First-principles data

Within DFT (r2SCAN), LiMnTa2O6 (space group R3) is found to have a mean atomic volume of 11.1 Å^3/atom.
Nb3GaSi5 (space group Cmcm) was studied in DFT (r2SCAN), where its formation energy from the elements equals -0.42 eV/atom.
SrSn2As2 (space group R-3m) was studied in r2SCAN+rVV10, where its mean atomic volume equals 27.5 Å^3/atom. As measured, it has a volume of 27.27 Å³/atom (diffraction).
Within r2SCAN+rVV10, a neutral Hg-site vacancy (V_{Hg}) in Hg4TeSe2S (space group I-42m) is found to have a vacancy-induced change in total magnetic moment of 0.00 μ_B.
Within DFT (r2SCAN), LiIn7Ge7O24(SO4) (space group P1) (no spin) is found to have a calculated band-gap energy of 2.49 eV.
CoNiPt4 (space group P3m1) was studied in DFT (r2SCAN), where its modulus of rigidity equals 88 GPa and its modulus of elasticity equals 236 GPa.
zirconium(IV) silicate (space group Ia-3d) was studied in DFT-PBEsol, where its modulus of rigidity equals 76 GPa and its modulus of elasticity equals 199 GPa. When ZrSiO4 (phase not stated) is measured, the shear modulus is 109 GPa (isotropic average). When ZrSiO4 (zircon, I41/amd) is measured, the Young's modulus is 230 GPa (298 K).
Within r2SCAN+rVV10, SnPBr (space group P41) is found to have a net spin moment of 0.00 Bohr magnetons per atom.
yttrium metaborate (space group Cccm) was studied in r2SCAN+rVV10, where its net spin moment equals 0.00 Bohr magnetons per atom.
Within DFT (r2SCAN), ZnSc5GaAl4O16 (space group P2/m) is found to have a formation energy from the elements of -3.31 eV/atom.
Within DFT (r2SCAN), FeRh2Zn (space group Fm-3m) is found to have a maximum magnetic moment on an individual atom of 3.38 μ_B, a saturation magnetic polarisation Js of 0.97 T, an abs((N_↑ − N_↓)/(N_↑ + N_↓)) at EF of 18 % and a magnetic energy difference ΔE = E_other − EFM (lowest-energy other order) of 203 meV per magnetic atom.
Hg2Ta2O7 pyrochlore was studied in DFT (r2SCAN), where its formation energy from the elements equals -2.15 eV/atom.